Simulation summary

Formula; Symmetry; System; measured; Functional; Remark; Result
CdRuNi2C; P4/mmm; -; -; MACE-MPA-0 (machine-learned potential); -; volume 12.3 Å³/atom
BaCdO₂; #123; -; -; HSE06; -; "shear modulus (Hill average) 45.01 GPa; Young's modulus (Hill average) 116.2 GPa; elastic constant C11 142.5 GPa; elastic constant C12 69.82 GPa; elastic constant C13 59.84 GPa; elastic constant C33 172.7 GPa"
TaV₂; #65; under uniaxial strain of -0.8% in the [100] direction; unstrained TaV2 (Fd-3m): volume = 15.29 Å³/atom (diffraction); PET-OMat-S (machine-learned potential); -; volume 15.1 Å³/atom
NbCoCu₄; #216; biaxially strained by -3% in the (001) plane; -; HSEsol; doubtful: the average over energy may be far from the value at the Fermi level itself, and can even change the other way; density of states within about 0.2 eV of the Fermi level 0.178 states/eV per atom
Pb2FeAsO6; Fm-3m; -; -; PET-OMat-S (machine-learned potential); not the ground state; lowest optical phonon at the zone centre (negative if imaginary) -46.19 cm⁻¹
Cs₃Na₆SbAs₂O₁₂; #23; sheared by +3% between the [010] and [001] axes; -; r2SCAN; -; calculated band gap 3.49 eV
Ga₃AsSeS₂; #8; -; -; r2SCAN+rVV10; -; formation energy -0.14 eV/atom
Fe₄Ga₃Ge; #123; -; -; PBEsol+SOC; -; net magnetic moment 0.20 μB/atom